Task: estimate the LDA result for Au substituting for Ge in GeClBr in Pmn21 (1 in 8) (remark: doubtful: it includes the strain energy of another functional's geometry).
Answer: substitutional energy 2.2 eV

Task: estimate the HSE06 result for a Bi-for-Si substitution (Bi_Si) (site 1 of 3) in breyite (calcium metasilicate) (substituted fraction x = 1/6).
Answer: computed widest band gap in the vicinity of the Fermi level 3.782 eV, computed E_gap (HOMO-LUMO) 1.620 eV, total magnetization of the cell 1 Bohr magnetons and maximum local spin moment 0.335 Bohr magnetons

Task: estimate the HSE06 result for the (110) surface of MgMnAu2 in Fm-3m (4.5 Å film).
Answer: average DOS within approximately ±0.2 eV of the Fermi level 0.392 states/eV per atom and DOS spin polarization near E_F -10.78 %

Task: estimate the HSE06 result for a neutral vacancy on the Y sublattice (V_Y) in rhombohedral Y-Fe-Al compound Y₂Fe₃Al in R3̄m (24 atoms/cell).
Answer: average DOS within approximately ±0.4 eV of the Fermi level 0.601 states/eV per atom, DOS spin polarization near E_F -30.26 % and maximum local spin moment 3.071 Bohr magnetons

Q: What does HSE06 give for a neutral vacancy on the N sublattice (V_N) (site 6 of 8) in monoclinic ZnN₆ (zinc nitride) in C2 (Zn-rich environment, 42 atoms per supercell)?
A: The formation enthalpy is 0.3 eV.

Q: What does PBEsol+DMFT give for orthorhombic BaSr₂RhO₅ (barium strontium rhodium oxide) in Immm?
A: The largest paramagnetic-state d-shell local moment at long times is 0.527 Bohr magnetons, the largest instantaneous d-electron local moment is 1.387 Bohr magnetons and the ratio of the quasiparticle effective mass to the band mass is 1.587.

Q: What does PET-OMAD-S (machine-learned potential) give for hexagonal tin arsenide (101̄0) in P6₃/mmc (d_slab = 3.4 Å)?
A: The surface energy σ is 0.5 J/m^2.

Q: What does HSE06 give for MnMo5Ru2C4N4 in P3m1 (close pair)?
A: The average DOS within approximately ±0.4 eV of the Fermi level is 0.367 states/eV per atom.

Q: What does PBEsol give for a neutral vacancy on the Co sublattice (V_Co) (4-fold site) in rhombohedral CeCo₁₂B₆ (cerium cobalt boride) in R3̄m (38 atoms/cell)?
A: The average DOS within approximately ±0.4 eV of the Fermi level is 1.050 states/eV per atom, the DOS spin polarization near E_F is -27.31 %, the total magnetization of the cell is 11.08 Bohr magnetons and the maximum local spin moment is 0.884 Bohr magnetons.

Task: estimate the PBEsol result for the (0001) surface of Cs2ThI6 in P-3m1 (20.5 Å film).
Answer: surface energy σ 0.0 J/m^2

Task: estimate the PBEsol result for cubic Fe-Co-Ga compound FeCo₂Ga (110) in Fm3̄m (d_slab = 4.0 Å).
Answer: average nearest-neighbor distance 2.347 angstrom, slab thickness d between the centres of the outermost atoms 2.431 angstrom and minimum distance between any two atoms 2.307 angstrom

Q: What does N12-SX give for trigonal MgInVCl₆ (magnesium indium vanadium chloride) in P312?
A: The magnetization M is 0.2 Bohr magnetons per atom.

Q: What does HSE06 give for a W-for-Nb substitution (W_Nb) (site 3 of 3) in a sheet of Nb₃ReSe₈ (niobium rhenium selenide) (substituted fraction x = 1/9) (remark: doubtful: the cell isn't fully relaxed)?
A: The substitutional energy is 1.4 eV.

Q: What does HSE06 give for rhombohedral La-In-Ga compound La₄InGa₂ (101̄1) in R3̄m (d_slab = 13.4 Å)?
A: The work function φ is 2.7 eV.

Q: What does LDA give for orthorhombic ordered Mg₀.₄Cd₀.₆Se₀.₄Te₀.₆ (010) in Imm2 (d_slab = 8.9 Å)?
A: The E_vac − E_CBM is 4.1 eV.

Task: estimate the HSE06 result for hexagonal gallium phosphide.
Answer: a 3.849 angstrom, unit-cell edge length c 6.341 angstrom, crystallographic density D_x 4.112 g/cm^3, average nearest-neighbor distance 2.361 angstrom and mean bond length at the P site for 4-fold coordination 2.364 angstrom
Experimentally, GaP (P63mc) has a = 3.842, c = 6.335 Å (nanostructure, synchrotron X-ray diffraction). Experimentally, GaP (zincblende, F-43m) has a density of 4.13 g/cm³ (300 K).